Computed values

[r²SCAN+D3(BJ)] 3R-molybdenum diselenide in R3m, 2D slab, 4-layer: computed minimum direct band gap = 1.410 eV; vs lab value: bulk MoSe2 (P63/mmc): smallest direct gap 1.54 eV (spectroscopic ellipsometry)